Computed values

crystal; symmetry; method; volume [Å^3/atom]; lab value
TiTaNi6; P-6m2; r²SCAN; 11.7; -
PdPtBi2; P-3m1; r2SCAN+rVV10; 22.5; -
CrB-type LaGa; -; r²SCAN; 28.0; -
BaCuGa3; Cmcm; r2SCAN+rVV10; 20.9; -
AgAl31Sb8As24; R3m; r2SCAN+rVV10; 24.3; -
K4NiO4; P42/nmc; r²SCAN; 17.6; -
Cu2CdSiSe4; Pmn21; r2SCAN+rVV10; 22.1; -
Hg2SnSe4; I-4; r2SCAN+rVV10; 28.1; volume = 27.55 Å³/atom (diffraction)